First-principles data

MEAM (force field) predicts that CrCo8 (space group I4/mmm, #139) has a C44 of 91.13 GPa, a VRH Poisson's ratio of 0.325, a polycrystalline longitudinal sound velocity of 5.851 km s⁻¹, a polycrystalline transverse sound velocity of 2.981 km s⁻¹ and a Debye temperature from elastic constants of 446.2 K.
HSE03 predicts that Cu3Mg (space group Pm-3m, #221) has a mean atomic volume of 13.5 Å³/atom.
HSE06 predicts that potassium tetratitanate (space group C2/m, #12) (12 GPa) has a mean atomic volume of 11.8 Å³/atom.
r2SCAN predicts that V2GaB (space group P6_3/mmc, #194) has a near-Fermi-level density of states (DOS, window half-width ≈ 0.2 eV) of 0.343 states/eV per atom.
r2SCAN gives μ-Nb6Co7 (space group R-3m) a near-Fermi-level density of states (DOS, window half-width ≈ 0.4 eV) of 1.115 states/eV per atom, a spin polarization near EF of -16.73 % and a largest atomic spin magnetic moment of 1.746 μ_B.
r²SCAN+D3(BJ) predicts that CH2P4 (space group P1, #1) has a mean atomic volume of 19.1 Å³/atom.
PBEsol predicts that Cd3Sn3S4Se2 (space group C2/m) has an E_f of -0.47 eV/atom.
PBEsol predicts that AuBiTe (space group C2/c) (+2.4% biaxial strain in the (001) plane, other dimensions held) (remark: doubtful: it relaxed to a cell whose proportions differ from the given one's by over 8%) has an E_strain of 10.24 meV atom⁻¹ and a ⟨σ∥⟩ (tension positive) of 2.296 GPa.
mBEEF gives CoPd (space group Pm-3m, #221) (remark: doubtful: the run may have ended in a false, metastable or unconverged electronic or spin state) an E_f of 0.18 eV/atom.
r2SCAN predicts that Ba2NiCuAs2 (space group P-6m2, #187) (in the unit cell of Sr2NiCuAs2) has a near-Fermi-level density of states (DOS, window half-width ≈ 0.2 eV) of 0.579 states/eV per atom.
PET-MAD-S 1.6 (machine-learned potential) predicts that Rb2LiGaF6 (space group Fm-3m, #225) has a B0 of 49 GPa.
EAM (force field) gives Co3Pt2Ni3 (space group R-3m) a mean atomic volume of 11.5 Å³/atom.
PET-OMat-S (machine-learned potential) predicts that VAl2 (space group I4/mmm, #139) (remark: not the ground state) has a mean atomic volume of 14.9 Å³/atom.
PET-OMAD-S (machine-learned potential) gives HfNb2AlC2 (space group P6_3/mmc, #194) a B0 of 175 GPa.
PBEsol predicts that ZnCdHg3S2Te3 (space group Pm, #6) ((001)-plane biaxial strain: -1%) has a calculated energy band gap of 0.00 eV.
rVV10 gives C14H22CuN4 (space group P-1, #2) (1 GPa) (remark: doubtful: the cell isn't fully relaxed) a mean atomic volume of 7.7 Å³/atom. Experiment gives C14H22CuN4 (P-1) at ambient pressure a volume of 8.91 Å³/atom (173 K, diffraction).